1. Tl₂Ni(H₂P₂O₇)₂·2H₂O in P-1, #2: r2SCAN+U+rVV10 and HSE06 static k value 8.0
2. magnesium manganese selenide (MgMn₂Se₃) in Immm, #71: r2SCAN and PBEsol+U static k value 23.0
3. CuAlCl4 in Pna21: r2SCAN and r2SCAN+rVV10 static k value 4.4
4. K₃PO₄ in Pnma, #62: r2SCAN static k value 6.3 [measured: static permittivity 7.75 (298 K, at 2 MHz)]
5. Sr₆Sb₂AsP in P2₁/c, #14: r2SCAN and r2SCAN+rVV10 static k value 18.1
6. NdMoBO₆ in P2₁/c, #14: r2SCAN static k value 13.1
7. SrSi₇N₁₀ in Pc, #7: r2SCAN static k value 15.3
8. yttrium iron aluminum sulfide (Y₃FeAlS₇) in P6₃, #173: r2SCAN and HSE06 static k value 15.7
9. magnesium manganese fluoride (MgMnF₆) in R-3, #148: r2SCAN+U and HSE06 static k value 5.2
10. BaAl2(P2O7)2 in P-1: r2SCAN static k value 6.6
11. SmSF in P4/nmm: r2SCAN static k value 15.0
12. gallium molybdenum oxide (GaMoO₃) in C2/c, #15: r2SCAN+U and HSE06 static k value 8.3
13. Ag₃NbSe₂S₂ in Cmm2, #35: r2SCAN and r2SCAN+rVV10 static k value 5.6
14. ZrV2Se4 in Cm: r2SCAN and PBEsol+U static k value 19.1
15. HgCdTe2 in I-42d: r2SCAN and r2SCAN+rVV10 static k value 16.1
16. barium molybdenum nitride (Ba₃MoN₄) in Pbca, #61: r2SCAN static k value 15.9
17. Sr₂ZnGe₂O₇ melilite: r2SCAN static k value 9.2 [measured: static permittivity 8.51 (polycrystal, microwave dielectric measurement)]
18. rock-salt KBr in Fm-3m: r2SCAN and r2SCAN+rVV10 static k value 4.6 [measured: static permittivity 4.66 (long-wave electrical value)]
19. MgZn₂(AsO₄)₂ in P2₁/c, #14: r2SCAN static k value 7.5
20. strontium magnesium zinc fluoride (SrMgZnF₆) in P-31c, #163: r2SCAN static k value 6.7
21. K2PdF6 in P-3m1: r2SCAN static k value 6.1
22. KHS₂O₇ in P2₁/c, #14: r2SCAN static k value 5.0
23. Ba2CuTaO6 in Fm-3m: r2SCAN and HSE06 static k value 34.6
24. Ba3AlAs3 in Cmce: r2SCAN and r2SCAN+rVV10 static k value 19.0